DFT results

HgCdSeTe in #25 was studied in PET-OMat-S (machine-learned potential), where its volume equals 33.5 Å³ per atom.

Within DFT (PBEsol), W4Mo3N7 in #187 ((11-20)-plane biaxial strain: +2.4%) is found to have a volume of 10.4 Å³ per atom.

body-centered tetragonal indium metal was studied in PET-OMat-S (machine-learned potential) (remark: doubtful), where its volume equals 27.7 Å³ per atom. In the lab, it shows a volume of 26.14 Å³/atom (diffraction).

Within vdW-DF2, LiBiO2 in #99 is found to have a volume of 15.9 Å³ per atom. Experiment gives LiBiO2 (Ibam) a volume of 14.51 Å³/atom (diffraction).

Within DFT (PBEsol), Li6CdIn5 in #156 is found to have a volume of 18.9 Å³ per atom.

ordered GaP0.5Sb0.5 in #216 was studied in DFT (PBEsol), where its volume equals 24.2 Å³ per atom.

Within CHGNet 0.3.0 (machine-learned potential), HfZrCN in #160 is found to have a volume of 12.4 Å³ per atom.

Within DFT (PBE), Ba2TiRuO6 in #225 is found to have a volume of 13.1 Å³ per atom.

WSe3 in P4/nmm was studied in DFT (PBEsol), where its volume equals 33.4 Å³ per atom.

Ga2Al2PN3 in #38 (Amm2 ordering) was studied in DFT (PBE), where its volume equals 13.4 Å³ per atom.

NbAl5 in P6322 was studied in CHGNet 0.3.0 (machine-learned potential), where its volume equals 16.1 Å³ per atom.

tuite (Ca3P2O8) was studied in DFT-LDA, where its volume equals 10.8 Å³ per atom. As measured, it has a volume of 11.42 Å³/atom (diffraction).